Experiment gives Zn2SiO4 (willemite, R-3) a band gap of 5.4 eV. We ran HSE06 on Zn2SiO4 in Imma and found that its calculated smallest direct gap is 4.199 eV.
When CsNbCl6 in R-3 (at 8 GPa) is calculated with optB88-vdW, the calculated smallest direct gap is 1.995 eV.
We ran GLLB-SC on BaSrTe2 in P4/mmm (at 2 GPa) and found that its calculated smallest direct gap is 3.089 eV.
When RbNaZnS2 in C2/c (on the lattice of CsNaZnS2) is calculated with DSH, the calculated smallest direct gap is 4.318 eV.
We ran evGW0@r2SCAN on Ga2AlInAs3Sb in Cm (+2% biaxial strain in the (100) plane, other dimensions held) and found that its calculated smallest direct gap is 0.746 eV.
When CoAsS in P2_13 is calculated with GLLB-SC, the calculated smallest direct gap is 1.554 eV.
We ran TM on RbCdAsF6 in P312 and found that its calculated smallest direct gap is 4.224 eV.
We ran PBEsol+D3(BJ) on Na2SnGeCl6 in R3 (-1.5% uniaxial strain along [1-100], other dimensions held) and found that its calculated smallest direct gap is 3.627 eV.
When Ruddlesden-Popper Ba2SnO4 in I4/mmm (+2% uniaxial strain along [110], other dimensions held) is calculated with HSE06, the calculated smallest direct gap is 4.544 eV.
We ran DSH on Ba2HgO2Br2 in C2/m (-1.2% uniaxial strain along [001]) and found that its calculated smallest direct gap is 6.422 eV.
When RbPdO6Br in P312 (on the lattice of CsPdO6Br) is calculated with DD-RSH-CAM, the calculated smallest direct gap is 4.954 eV.
When B3N2P in I-4m2 (-2.4% uniaxial strain along [110], other dimensions held) is calculated with HSE06, the calculated smallest direct gap is 2.513 eV.
When delafossite AgAlO2 in R-3m is calculated with TASK, the calculated smallest direct gap is 3.931 eV.
We ran LC-ωPBE on LaIn4AgS8 in R3m and found that its calculated smallest direct gap is 5.956 eV.
When AuCu2VSe4 in P-42m (on the lattice of AgCu2VSe4) is calculated with r2SCANh, the calculated smallest direct gap is 1.738 eV.
When PtSBr2 in P2_1/m is calculated with HISS, the calculated smallest direct gap is 2.609 eV.
When GaAl4As4Bi in I-4m2 is calculated with GW (G0W0 from HSE06), the calculated smallest direct gap is 1.531 eV.
We ran LC-ωPBE on AlBP2 in Pmn2_1 (+2.25% uniaxial strain along [100]) and found that its calculated smallest direct gap is 5.958 eV.
We ran DD-r2SCANH on Tl3H2F in I4/mmm and found that its calculated smallest direct gap is 1.687 eV.
When In2Ga2AlN5 in I-4m2 is calculated with HSE06, the calculated smallest direct gap is 1.972 eV and the direction-averaged hole mass m_h (harmonic mean) is 0.387 m₀.
We ran HSE06 on MgCdI2 in P6_3/mmc and found that its calculated smallest direct gap is 2.175 eV.
When MgZn2WP4 in I-42m is calculated with B1WC (remark: doubtful), the calculated smallest direct gap is 0.567 eV.
We ran HSE06 on Mg2Zn2S3Te in Amm2 and found that its calculated smallest direct gap is 1.996 eV.
When Cs2HfBr6 in R-3m is calculated with DD-RSH-CAM+SOC, the calculated smallest direct gap is 5.902 eV.
When GaAl2As3 in I-4m2 (+2% uniaxial strain along [001]) is calculated with optPBE-vdW, the calculated smallest direct gap is 0.962 eV.
When Sr2HfS4 in Pbam (-1% uniaxial strain along [010]) is calculated with HSE06, the calculated smallest direct gap is 2.388 eV.
When YSc5AlN7 in R3m (-1% uniaxial strain along [1-100]) is calculated with HSE06, the calculated smallest direct gap is 1.981 eV, the strain energy is 1.307 meV/atom and the tension-positive uniaxial stress is -3.734 GPa.
We ran HSE03 on AgInSe2O8 in C2/m and found that its calculated smallest direct gap is 2.960 eV.
We ran HSE06 on HgZn3STe3 in P3m1 and found that its calculated smallest direct gap is 0.525 eV and its direction-averaged hole mass m_h (harmonic mean) is 0.232 m₀.
As measured, LaNbO4 (C2/c) has a band gap of 4.35 eV (monoclinic fergusonite, powder, UV-vis diffuse reflectance). We ran r2SCAN on m-LaNbO4 and found that its calculated smallest direct gap is 4.387 eV.
When MgS in F-43m is calculated with PBE0, the calculated smallest direct gap is 5.242 eV.
We ran HISS on Cs2CaMgAs2 in P-4m2 and found that its calculated smallest direct gap is 2.257 eV, its isotropic shear modulus μ (Hill approximation) is 14.21 GPa, its aggregate Young's modulus Y (VRH) is 35.18 GPa, its C11 is 51.53 GPa, its C12 is 11.92 GPa and its C13 is 13.09 GPa.